| compound | symmetry | system | functional | result | measured |
|---|---|---|---|---|---|
| MoCo₃ | P6₃/mmc | on the lattice of MoRh3 | OFR2 | magnetic moment per atom 0.51 μ_B/atom | - |
| ZrGa₂ | P6/mmm | - | HSE06 | V/N 17.7 Å³ per atom | ZrGa2 (Cmmm): volume 17.69 Å³/atom (diffraction) |